DFT results

BaTi2O5 [C2, no. 5] by HSE06 => calculated bandgap 3.68 eV [lab value: optical gap = 3.4 eV (roughly, at an unstated temperature, from the optical absorption edge, on a single crystal)]
Ca2CoPt3Si4 [P-4m2] by r²SCAN => shear modulus 51.9 GPa, modulus of elasticity in tension 138 GPa, transverse contraction ratio 0.33, crystallographic density Dx 8.24 g/cc, hydrostatic bulk modulus 130 GPa, universal elastic anisotropy index 0.27
Hf4CuAg [P4/mmm, no. 123] by r²SCAN => Hf 5d orbital occupancy per atom 3.1, hafnium 5d band centre (filled states only, Fermi level at zero) -1.80 eV, Cu 3d orbital occupancy per atom 9.6, copper 3d band centre (filled states only, Fermi level at zero) -3.51 eV, Ag 4d orbital occupancy per atom 9.7, silver 4d band centre (filled states only, Fermi level at zero) -5.49 eV
FeZrBr7 [Pc, no. 7] by r2SCAN+U+rVV10 shifted to the HSE06 gap => refractive index n for 589 nm light polarised at 36° to the c axis 2.05, refractive index n along [010] at λ = 589 nm 2.15, refractive index at 589 nm for light polarized at 49° to a 2.15
BaLu2Si3O10 [P21/m, no. 11] by r²SCAN => ⟨q_Bader⟩(Ba) 1.67 e, ⟨q_Bader⟩(Lu) 2.27 e, ⟨q_Bader⟩(Si) 3.32 e, ⟨q_Bader⟩(O) -1.62 e
PdRh3Te8 [C2/m, no. 12] by r2SCAN+rVV10 => unscreened plasma energy of the conduction electrons 4.63 eV, lowest bare plasma energy over all polarisations 3.78 eV, lowest bulk plasmon energy 18.88 eV, localized surface plasmon resonance quality factor −ε1/ε2 at 633 nm 0.11, solar-weighted absorptance of an optically thick sample 39 %, daylight transmittance of a 10 nm film 21 %
Ba3Ag2Zn [P4/mmm] by r²SCAN => V/N 34.1 Å³/atom
RuRh2Ga4 [I4/mmm, no. 139] by r²SCAN => V/N 14.9 Å³/atom